Calculated properties

TiNbF₆ [I4/mmm] by r2SCAN+U and HSE06 (remark: has imaginary modes) → εs 5.8
Ba6Mg11F34 [P-1], at 300 K by r2SCAN → median mean free path of heat carriers 25 nm, median heat-carrier speed 2.6 km/s, τ_median of heat-conducting phonons 7.9 ps
NiU₃O₁₀ [P1̄] by r2SCAN+U → E_hull 0.0 meV per atom, density ρ 7.69 g/cc
Ca₅VN₅ [Pbcm], at 600 K by r2SCAN → frequency at 50% cumulative lattice thermal conductivity 71 cm^-1, frequency at 90% cumulative lattice thermal conductivity 249 cm^-1
orthorhombic Y₂TiO₅ [Pnma] by r2SCAN → √⟨u_a²⟩ of O at 298 K 0.080 Å, rms displacement of O along the b axis at 298 K 0.074 Å, r.m.s. amplitude of thermal vibration of O along the c-axis at T = 298 K 0.081 Å
BaV₄O₈ [C2/m] by r2SCAN+U (remark: has imaginary modes; without LO-TO splitting) → highest-frequency Γ mode without LO–TO splitting 649 cm^-1
BeS [P4₂/mnm], at 300 K by r2SCAN → phonon frequency below which 50% of the heat is carried for a grain size of 100 nm 173 cm^-1, phonon frequency below which 90% of the heat is carried for a grain size of 100 nm 276 cm^-1
CaBi₂FeO₆ [R3] by r2SCAN+U (remark: may be too low, without LO-TO splitting) → largest phonon frequency in the Brillouin zone 566 cm^-1
CaSc₂O₄ [Fd3̄m] by r2SCAN → volume per atom 13.3 Å³/atom; vs observed: CaSc2O4 (Pnma): volume 12.20 Å³/atom (diffraction)
Zn2GeF8 [C2/m] by r2SCAN → square root of the per-axis mean-square displacement (MSD) of Zn at 298 K 0.095 Å, square root of the per-axis mean-square displacement (MSD) of Ge at 298 K 0.081 Å, square root of the per-axis mean-square displacement (MSD) of F at 298 K 0.111 Å
Ta₉O₂₁(PO₄) [I4̄] by r2SCAN → frequency of the strongest Raman-active phonon 665 cm^-1, strongest Raman peak area as % of total spectral area 16, absolute Raman scattering efficiency of the strongest line 270 ×10⁻⁹ per cm per sr, Raman efficiency summed over all modes 1700 ×10⁻⁹ per cm per sr, average electronic dielectric constant 4.46
Bi₂Sn₂Se₅ [P3̄m1], hole carriers by HSE06 + SOC → (S²σ/τ)_max at T = 300 K 28 ×10¹⁰ W/(m K² s), (S²σ/τ)_max at T = 600 K 56 ×10¹⁰ W/(m K² s), (S²σ/τ)_max at T = 900 K 63 ×10¹⁰ W/(m K² s)